With r2SCAN+U, we obtain for NaMn2FeO6 (C2/m, no. 12) an atomic volume of 12.3 Å³/atom. Calculations on AgZn3 (P-4m2, no. 115) with DFT (r2SCAN) yield an atomic volume of 14.8 Å³/atom. With DFT (r2SCAN), we obtain for Sc3NCl3 (I4132, no. 214) an atomic volume of 17.3 Å³/atom. Calculations on ScZr3MoTc7 (P3m1, no. 156) with DFT (r2SCAN) yield an atomic volume of 17.1 Å³/atom. With HSEsol, we obtain for HgCdSi2As4 (I-4, no. 82) an atomic volume of 23.3 Å³/atom. With r2SCAN+rVV10, we obtain for K2NaGaH2F4 (I4/mmm) an atomic volume of 13.3 Å³/atom. With PBE0, we obtain for vaterite LuBO3 (C2/c) an atomic volume of 10.5 Å³/atom. When LuBO3 (R-3c) is measured, the volume is 11.31 Å³/atom (diffraction). Calculations on NbIrSn (F-43m, no. 216) with DFT (r2SCAN) yield an atomic volume of 19.9 Å³/atom. With DFT (r2SCAN), we obtain for Sc20Zr7N26 (Fm-3m, no. 225) an atomic volume of 11.8 Å³/atom. Calculations on Ac4IrCTeI (P3m1) with DFT (r2SCAN) yield an atomic volume of 33.1 Å³/atom. Calculations on BiAsO3 (R3c) with PBE0 yield an atomic volume of 19.5 Å³/atom. Calculations on La2(SO4)(SeO3)2 (C2/c, no. 15) with DFT (r2SCAN) yield an atomic volume of 14.3 Å³/atom.